First-principles data

compound; space group; method; cell volume per atom [A^3/atom]; lab value
PrPt₂B₂C; I4/mmm; r2SCAN+rVV10; 13; -
calcium thiocyanate; P4̄m2; DFT-r2SCAN; 18; Ca(SCN)2 (C2/c): volume 17.37 Å³/atom (diffraction)
PbCeV₂O₈; I4̄m2; DFT-r2SCAN; 15; -
LiThSb; P4/nmm; DFT-r2SCAN; 25; -
Heusler Ru₂MnSi; Fm3̄m; DFT-r2SCAN; 13; -
NaYbNiH4; I4mm; DFT-r2SCAN; 10; -
Ca3Y5Cu2Zn2; P4/mmm; DFT-r2SCAN; 27; -
TaNiB2; Pnma; DFT-r2SCAN; 9; volume 9.58 Å³/atom (diffraction)
FrRb₂SnF₇; P4/mbm; DFT-r2SCAN; 20; -
potassium cyanide; R3m; DFT-HSE06; 20; -
GaHfTa₂N₂; P6₃/mmc; DFT-r2SCAN; 13; -
LiIr; P6̄m2; DFT-r2SCAN; 13; volume 13.36 Å³/atom (diffraction)